When B20 CoGe (under biaxial strain of -0.75% in the (111) plane) is calculated with DFT-PBEsol, the calculated bandgap energy is 0.00 eV. In experiments on unstrained CoGe (P213), the band gap is 0 eV (metallic, no gap).
We ran DFT-PBEsol on CrB-type NbB (under biaxial strain of +3% in the (010) plane) and found that its calculated bandgap energy is 0.00 eV. Experiment gives unstrained NbB (B_f, Cmcm) a band gap of 0 eV (a metal, no gap).